When Na<sub>2</sub>Bi<sub>2</sub>Fe<sub>3</sub>F<sub>17</sub> [P-1] is calculated with r2SCAN+rVV10, the volume is 13.8 Å³/atom.

When RbCuHfTe3 [P21/m] is calculated with r2SCAN+rVV10, the volume is 30.8 Å³/atom.

We ran r2SCAN+U on Rb<sub>3</sub>Fe<sub>5</sub>O<sub>9</sub> [P-3m1] and found that its volume is 13.1 Å³/atom.

When Li<sub>2</sub>SiO<sub>3</sub> [Cmc2<sub>1</sub>] is calculated with hybrid DFT (HSE06), the volume is 9.8 Å³/atom. As measured, it has a volume of 9.83 Å³/atom (298 K, diffraction).

We ran r2SCAN+rVV10 on NaTh<sub>2</sub>Te<sub>6</sub> [Immm] and found that its volume is 33.8 Å³/atom.

When Na2BeF4 [I-42m] is calculated with r2SCAN+rVV10, the volume is 14.8 Å³/atom. As measured, Na2BeF4 (P21/c) has a volume of 12.51 Å³/atom (diffraction).

We ran DFT (r2SCAN) on Er<sub>2</sub>HgSb<sub>2</sub> [P4/nmm] and found that its volume is 28.0 Å³/atom.

We ran DFT (r2SCAN) on Gd<sub>2</sub>Ni<sub>2</sub>Pb [Cmmm] and found that its volume is 21.2 Å³/atom.